{"compound": "Na4Cd3In", "space_group": "P-4m2, No. 115", "method": "r²SCAN", "lowest principal value of ρ_e-ph at 300 K from r2SCAN with any correction for spin-orbit interaction [micro-ohm cm]": 18.53}
{"compound": "Hf(SeO4)2", "space_group": "Pnma, No. 62", "method": "r²SCAN", "average volume per atom [Å³ per atom]": 13.0}
{"compound": "ZrMoO5", "space_group": "C2/c, No. 15", "method": "HSE", "calculated minimum direct band gap [eV]": 3.68, "calculated SOC-corrected band gap [eV]": 3.64, "theoretical density [g/cm^3]": 3.63}
{"compound": "Y2Ir2In", "space_group": "P4/mbm", "method": "r²SCAN", "√⟨v_F²⟩ [10⁵ m/s]": 4.47, "plasma frequency along the a axis [eV]": 3.05, "plasma frequency ω_p along b [eV]": 3.05, "ω_p,c [eV]": 4.39}
{"compound": "LaAgF4", "space_group": "P-6, No. 174", "method": "r²SCAN", "theoretical density [g/cm^3]": 6.12, "energy relative to the most stable decomposition products [meV per atom]": 17, "crystal binding energy relative to isolated atoms [eV per atom]": 5.09}
{"compound": "BaPdCuAl5", "space_group": "P4mm, No. 99", "method": "r²SCAN", "enthalpy of formation [eV per atom]": -0.39}
{"compound": "ordered Mg0.75Cd0.25S", "space_group": "P-43m, No. 215", "method": "r2SCAN+rVV10", "calculated minimum direct band gap [eV]": 3.27}
{"compound": "MgP2", "space_group": "I4122", "method": "strained cells' stresses (r2SCAN)", "longitudinal elastic stiffness given to AMSET [GPa]": 82}
{"compound": "Hg2ZnS3", "space_group": "Cmc2_1, No. 36", "method": "HSE06, with r2SCAN's spin-orbit correction", "calculated bandgap of the photodiode absorber [eV]": 1.27}
{"compound": "Ba3W2O9", "space_group": "R-3c, No. 167", "method": "r²SCAN", "enthalpy of formation [eV per atom]": -2.92}
{"compound": "Mg2VO3", "space_group": "P-3m1", "method": "Boltzmann equation in r2SCAN+U", "mean relative phonon linewidth at 300 K (r2SCAN+U) [%]": 0.6}
{"compound": "CuAsSe2", "space_group": "Pnma, No. 62", "method": "HSE06+D3", "calculated band gap [eV]": 1.12}
{"compound": "Cu2ZnGeTe3S", "space_group": "Cm, No. 8", "method": "r2SCANh", "remark": "with spin-orbit coupling", "energy relative to the most stable decomposition products [meV per atom]": 52}
{"compound": "SrMg2N2", "space_group": "P-3m1, No. 164", "method": "r2SCANh", "average volume per atom [Å³ per atom]": 14.2}
{"compound": "Mg2ZnO3", "space_group": "P-3m1, No. 164", "system": "temperature: 300, bands: hse06, carriers: electrons, doping: 19", "method": "strained cells' stresses (r2SCAN)", "longitudinal elastic stiffness given to AMSET [GPa]": 319}
{"compound": "Ba3FeNb2O9", "space_group": "C2/m, No. 12", "method": "r2SCAN+U", "enthalpy of formation [eV per atom]": -3.09}
{"compound": "ScPd2Al3", "space_group": "P6/mmm", "method": "r²SCAN", "TDDFT absorption depth at 30.4 nm [nm]": 13.5, "TDDFT absorption depth at 58.4 nm [nm]": 20.8, "TD-DFT reflectivity R at λ = 30.4 nm [%]": 1.12, "TD-DFT reflectivity R at λ = 58.4 nm [%]": 3.9}
{"compound": "Ga8Te", "space_group": "I4/mmm, No. 139", "method": "r²SCAN", "theoretical density [g/cm^3]": 6.36, "energy relative to the most stable decomposition products [meV per atom]": 320, "crystal binding energy relative to isolated atoms [eV per atom]": 2.55, "D(E_F) [per eV per atom]": 0.44}
{"compound": "Mg3HgTe4", "space_group": "P-43m", "method": "HSE", "maximum directional lattice thermal conductivity κ_lat at T = 300 K (BTE with HSE06 force constants) [W/m-K]": 3.06}
{"compound": "Ca2ZnO3", "space_group": "Cmcm, No. 63", "method": "r²SCAN", "enthalpy of formation [eV per atom]": -2.58}
{"compound": "Cd2Co3O8", "space_group": "C2/m, No. 12", "method": "r²SCAN", "remark": "the magnetic order is undecided", "magnetic moment [μB per atom]": 0.00}
{"compound": "Pb2WO5", "space_group": "C2/m, No. 12", "method": "HSE", "enthalpy of formation [eV per atom]": -1.69}
{"compound": "Ta2Ru", "space_group": "I4/mmm, No. 139", "system": "wavelength: 633, thickness: 10", "method": "GGA-PBEsol", "CIE b*": -3, "metric chroma (C*)": 4, "planar-surface α_s [%]": 37, "daylight transmittance at a film thickness of 10 nm [%]": 14, "hyperbolic window width ΔE [eV]": 0.00, "reflectance difference between polarizations at 633 nm [points]": 8}
{"compound": "HfTaC2", "space_group": "R-3m, No. 166", "method": "Eliashberg theory (on r2SCAN's linear response, with PBEsol's spin-orbit correction)", "Sommerfeld coefficient γ (r2SCAN, SOC-corrected where applicable) [mJ/(mol K²)]": 4.01, "superconducting transition temperature from anisotropic Eliashberg theory in r2SCAN, including any correction for spin-orbit coupling [K]": 4.2, "electron-phonon coupling constant λ": 0.59, "superconducting T_c within the isotropic approximation to Eliashberg theory [K]": 4.0, "relative width of the superconducting gap distribution on the Fermi surface in r2SCAN, with any spin-orbit coupling correction [%]": 29, "r2SCAN London penetration depth λ_L in the clean limit, including any SOC correction [nm]": 39}
{"compound": "C14 HfAl2", "space_group": "P63/mmc", "method": "G0W0@r2SCAN", "G0W0 electron lifetime at 2 eV [fs]": 8.19, "inelastic mean free path of electrons at 2 eV from one-shot GW [nm]": 3.9, "inelastic mean free path of electrons at 5 eV from one-shot GW [nm]": 0.9, "G0W0 quasiparticle lifetime of holes 2 eV below the Fermi level [fs]": 6.2, "hole λ_inel (2 eV, G₀W₀) [nm]": 2.9}
{"compound": "Na2NbF6", "space_group": "P4_2/mnm, No. 136", "method": "r²SCAN", "enthalpy of formation [eV per atom]": -3.21}
{"compound": "BaIn4Te7", "space_group": "Pc, No. 7", "method": "r2SCAN+rVV10", "modulus of rigidity [GPa]": 10, "Young's modulus E [GPa]": 26}
{"compound": "ZrMoMn", "space_group": "Cmcm, No. 63", "method": "r²SCAN", "maximum on-site magnetic moment [μ_B]": 3.06, "saturation magnetization [T]": 0.00, "absolute value of the spin polarization at E_F [%]": 0.00, "energy change from FM to the most stable non-FM ordering [meV per magnetic atom]": -46}
{"compound": "HoCrTeO6", "space_group": "P-31c, No. 163", "system": "gap: own, wavelength: 248, period: 100, width: 30, height: 150", "method": "Meep, on r2SCAN+U+rVV10", "wire-grid polarisation extinction ratio for 248 nm light [dB]": 5.8, "TM transmittance of the wire-grid polarizer at 248 nm [%]": 82}
{"compound": "palmierite-type Ba3Nb2O8", "space_group": "R-3m", "system": "compare: mixture", "method": "DFT-LDA", "volume in the local-density approximation [Å³ per atom]": 16.36, "E_f (LDA) [eV per atom]": -3.189, "experimental value": "volume 17.29 Å³/atom (diffraction)"}
{"compound": "ZnN2H4Te", "space_group": "P2_1, No. 4", "method": "r2SCAN+D4", "theoretical density [g/cm^3]": 3.63, "energy relative to the most stable decomposition products [meV per atom]": 135}
{"compound": "Hf4PdAg", "space_group": "P4/mmm", "system": "(001) surface", "method": "r²SCAN", "surface energy γ [J/m^2]": 1.48}